SnGe7Se5S3 (Pm, #6)
functional: LDA
hole effective mass (harmonic mean over directions): 0.366 mₑ

ZrAlB4 (Pmmm), Ti substituting for Zr, under +1% of biaxial strain in the (001) plane ({10-10} on the underlying hexagonal axes), 1 in 4
functional: GGA-PBE
average DOS within approximately ±0.4 eV of the Fermi level: 0.188 states/eV per atom

In5As4Sb (I-4m2, #119)
functional: GGA-PBEsol
compression modulus: 52 GPa

CaZn2As2 (P-3m1, #164), magnesium at the zinc position (MgZn), 1 of 12 replaced
functional: HSE06@PBE
calculated widest band gap in the vicinity of the Fermi level: 1.220 eV
calculated energy gap between occupied and unoccupied states: 1.220 eV

Bi4Se3SCl4 (Pm, #6)
functional: LDA
CBM effective mass: 0.32 mₑ

rock-salt SrO
functional: GGA-PBEsol
enthalpy of formation: -2.83 eV per atom
experiment: formation enthalpy = -592 kJ/mol (298 K)

LiC (Immm), under -1.5% of biaxial strain in the (100) plane
functional: HSE06@PBE
calculated widest band gap in the vicinity of the Fermi level: 4.706 eV
calculated energy gap between occupied and unoccupied states: 4.706 eV

Cd3TeS2 (Cm, #8), iodine at the tellurium position (ITe), 1 of 6 replaced
functional: LDA
substitution energy: 0.28 eV

In4Sn (C2/m, #12)
functional: GGA-PBE
a-axis lattice constant: 5.611 angstrom
b-axis length: 3.536 angstrom
c-axis lattice parameter: 13.66 angstrom
crystallographic density D_x: 7.083 g/cm³
mean NN distance: 3.299 angstrom
conventional unit cell angle β: 90.94 °

ScInO3 (R3c, #161)
functional: LDA
enthalpy of formation: -3.03 eV per atom

4H-Ge (P63/mmc), (0001) surface, 13.3 Å film, hydrogen-capped
functional: PET-MAD-S 1.6 (machine-learned potential)
surface formation energy with respect to the bulk and H2 molecules: 0.345 J m⁻²

GaN, silicon at the gallium position (SiGa), 12.5% Si-doped
functional: GGA-PBEsol
a-axis lattice constant: 3.172 angstrom
c-axis lattice parameter: 5.196 angstrom
mean distance between the dopant and its 4 nearest neighbours: 1.794 angstrom
relative change in volume per atom: -0.290 %

Ta5Nb2C7 (C2/m), N substituting for C (site 2 of 4), 14.3% N
functional: revTPSS
average DOS within approximately ±0.4 eV of the Fermi level: 0.330 states/eV per atom

MgCd3S2Te2 (R3m, #160), (11-20) surface, slab thickness = 6.5 Å
functional: GGA-PBE
remark: doubtful: it includes the strain energy of another functional's geometry
surface energy: 0.30 J m⁻²

delafossite AgCrO2 (R-3m, #166), (10-10) surface, slab thickness = 4.4 Å
functional: optB88-vdW
remark: not the ground state
net spin moment: 0.75 Bohr magnetons per atom

LuNi2B2C (I4/mmm, #139), (100) surface, slab thickness = 5.1 Å
functional: GGA-PBEsol
mean NN distance: 1.814 angstrom
distance between the top and bottom atomic planes of the slab: 3.614 angstrom
shortest interatomic distance: 1.449 angstrom

α-SnSe, 2D slab, 3 ML
functional: HSE06@PBE
E_vac − E_CBM: 3.48 eV
experiment: SnSe (orthorhombic (GeS-type, Pnma)): electron affinity = 4.03 eV ((100) face, photoemission plus optical absorption)

CaMgF4 (I41md, #109), copper at the calcium position (CuCa), 1 of 4 replaced
functional: GGA-PBE
M_tot per cell: 1 μB
largest local magnetic moment (spin contribution): 0.734 μB

HfN (P63/mmc, #194), (10-10) surface, slab thickness = 5.4 Å
functional: GGA-PBEsol
average DOS within approximately ±0.2 eV of the Fermi level: 0.342 states/eV per atom

HfNb3N4 (P-6m2, #187), neutral oxygen interstitial (O_i), 32-atom supercell, elemental reference states
functional: MACE-MPA-0 (machine-learned potential)
ΔE_f: 0.37 eV

rutile TiO2, (100) surface, slab thickness = 11.6 Å
functional: WC
E_vac − E_VBM: 7.64 eV
experiment: TiO2 (P42/mnm): ionisation energy = 7.67 eV (single crystal, (110) face, UPS work function plus XPS valence-band edge)

BN (Fmm2, #42), 2D slab, 5 ML
functional: rev-vdW-DF2
calculated electronic band gap: 4.28 eV
experiment: BN (hexagonal, P63/mmc): band gap = 5.9 eV (monolayer, 298 K, approximate value)

V2MoO8, hafnium at the vanadium position (Hf_V) (site 2 of 2) in a sheet, 1 of 6 replaced
functional: r²SCAN
remark: doubtful
E_vac − E_CBM: 7.48 eV

Ge4Si (C2/m, #12), neutral interstitial silicon (Si_i), 30-atom supercell, Si-rich conditions
functional: GGA-PBEsol
remark: doubtful: it includes the strain energy of another functional's geometry
ΔE_f: 2.78 eV

In2SeS (Cm), sheet, 2 layers
functional: HSE06@PBE
calculated direct band gap: 1.943 eV

CoPtNiAl3 (C2/m), Pd substituting for Pt, 1 in 4
functional: r²SCAN
remark: doubtful
M_tot per cell: 6.524 μB

SrAg4SbBi (R3m, #160), mercury at the silver position (HgAg) (next to 9 Ag, 1 Bi, 3 Sb and 1 Sr), 1 of 16 replaced
functional: LDA
remark: doubtful: it includes the strain energy of another functional's geometry
substitution energy: 0.25 eV

θ-Al2O3 (C2/m, #12), (001) surface, slab thickness = 21.9 Å
functional: GGA-PBEsol
E_vac − E_CBM: 3.76 eV
experiment: Al2O3 (amorphous): electron affinity = 3 eV

Ta2PdS6 (C2/m, #12), 2D slab, layer number N = 1
functional: rev-vdW-DF2
work function Φ: 5.68 eV

SrCa2PbO (P4/mmm, #123)
functional: MACE-MPA-0 (machine-learned potential)
enthalpy of formation: -1.57 eV per atom

Ga2AlN3 (R3, #146), silicon at the gallium position (SiGa) (site 2 of 2), 1 of 16 replaced
functional: GGA-PBE
a-axis lattice constant: 5.516 angstrom
c-axis lattice parameter: 15.56 angstrom
mean distance between the dopant and its 4 nearest neighbours: 1.804 angstrom
relative change in volume per atom: 0.063 %

NbAsO5 (Pnma, #62)
functional: SevenNet-0+D3(BJ) (machine-learned potential)
cell volume per atom: 16.3 Å3/atom